First-principles data

MS2 gives tetragonal YHfPt2 [P4/mmm] (remark: doubtful: it includes the strain energy of another functional's geometry) an enthalpy of formation of -1.0 eV per atom.
DFT-PBEsol predicts that tetragonal MnNiZn6 [I4/mmm] (at 12 GPa) has a net magnetization of 0.0 μB per atom.
DFT-PBEsol gives Mn2FeGaN [P4/mmm] (remark: doubtful: it relaxed to a cell whose proportions differ from the given one's by over 8%) an enthalpy of formation of -0.4 eV per atom.
PET-OMat-S (machine-learned potential) predicts that trigonal Rb3BiAs6Se12 [P-3] (remark: without LO-TO splitting) has a top zone-centre optical mode of 272 cm-1.
DFT-HSE06 gives trigonal Ti5Mo [P-3m1] a cell volume per atom of 17 Å³ per atom.
DFT-PBEsol predicts that BaVS3 [Cmc21] has a cell volume per atom of 21 Å³ per atom. As measured, BaVS3 (Cmc21) has a volume of 21.73 Å³/atom (diffraction).
DFT-r2SCAN predicts that Cu2CoS3 [Pmmn] (+1% uniaxial strain along [001]) has a cell volume per atom of 18 Å³ per atom.
rVV10 gives C5H9NSe3S [P1] a G_Hill of 5.16 GPa, an E_VRH of 13.57 GPa and an isotropic Poisson ratio (VRH) of 0.315.
SG4 predicts that orthorhombic CaIrPb2 [Cmcm] (+1% biaxial strain in the (001) plane) has an electronic DOS in a window of about ±0.2 eV centered on the Fermi energy of 0.520 states/eV per atom.
SevenNet-0 (machine-learned potential) predicts that BaCa2GaO4F [I4/mcm] has an enthalpy of formation of -2.8 eV per atom.
HISS+SOC predicts that tetragonal SrSb4O6Br2 [I4/mmm] (+1.5% biaxial strain in the (001) plane, other dimensions held) has a calculated minimum vertical band gap of 1.791 eV.
PBEsol+DMFT gives beta-Cr2N [P-31m] (at 8 GPa) a calculated bandgap of 0.0 eV. Experimentally, Cr2N (P-31m) at ambient pressure has a band gap of 0 eV (metallic, no gap).
DFT-PBEsol gives cubic MgZr3P [Pm-3m] a bulk modulus of 101 GPa.
r²SCAN+rVV10 predicts that orthorhombic Mn2Zn5Ga [Pbam] has a cell volume per atom of 14 Å³ per atom.
DFT-r2SCAN gives rhombohedral In4Al3Sb7 [R3m] (R3m order with 29% unlike pairs) an orientationally averaged effective hole mass (harmonic average) of 0.117 m_e.
WC predicts that SrP [P63/mmc] (started as wurtzite) has an electronic DOS in a window of about ±0.2 eV centered on the Fermi energy of 1.548 states/eV per atom, an average Fermi velocity of 1.984 10⁵ m/s and a total-energy difference E − E_C2/m of 440.3 meV atom⁻¹.
DFT-r2SCAN predicts that tetragonal CaPb2S3 [I4/mmm] has a cell volume per atom of 26 Å³ per atom.
DFT-PBEsol gives tetragonal DyCuNiGe2 [I-4m2] a R(589 nm) of 44.26 %, an index of refraction at 589 nm of 2.594, an extinction coefficient k at 589 nm of 2.387, an index of refraction at 193 nm of 1.646 and an extinction coefficient k at 193 nm of 2.316.
DFT (LDA) predicts that tetragonal GeBr4 [I-42m] (at 3 GPa) (remark: doubtful) has an orientationally averaged effective hole mass (harmonic average) of 1.325 m_e.
PET-MAD-S 1.6 (machine-learned potential) gives C40 WAl2 (at 6 GPa) a cell volume per atom of 15 Å³ per atom.
DFT-r2SCAN predicts that Cu2ZnSnS4 [Aem2] has an electronic DOS in a window of about ±0.4 eV centered on the Fermi energy of 0.210 states/eV per atom and a ΔE relative to the I-4 configuration of 85.19 meV atom⁻¹.
rev-vdW-DF2 predicts that SnSe2 [R-3m] has a cell volume per atom of 27 Å³ per atom. Measurements on SnSe2 (P-3m1) find a volume of 25.64 Å³/atom (diffraction).
DFT-r2SCAN predicts that orthorhombic Cu4Al3 [Immm] has a cell parameter a of 2.963 Å, a unit-cell parameter b of 3.242 Å, a lattice parameter c of 18.64 Å, a theoretical density of 6.213 g/cm3, a mean NN distance of 2.521 Å and a minimum nearest-neighbour distance for Cu of 2.502 Å. In the lab, Cu4Al3 (ζ) shows a density of 5.6 g/cm³.
DFT-r2SCAN predicts that Fe6GaGe [P-6m2] (-3% biaxial strain in the (0001) plane) (remark: doubtful: two programs disagree under PBEsol) has an extinction coefficient k at 589 nm of 3.693 and an extinction coefficient k at 193 nm of 1.758.